Calculated properties

## monoclinic MoF5 (molybdenum(V) fluoride) (C2/m)
DFT-PBEsol results
remark: it relaxed far from the starting structure
lattice parameter a: 10.174 Å
cell length b: 14.610 Å
c-axis lattice parameter: 6.130 Å
lattice angle β: 87.82 deg
measured: a = 9.65, b = 14.245, c = 5.31 Å (293 K, powder XRD, on the paper's own axes)

## orthorhombic BaYb2CuO5 (Pnma)
DFT-r2SCAN results
lattice parameter a: 12.027 Å
cell length b: 5.596 Å
c-axis lattice parameter: 7.081 Å
measured: a = 12.065, b = 5.615, c = 7.057 Å (diffraction, on the paper's own axes)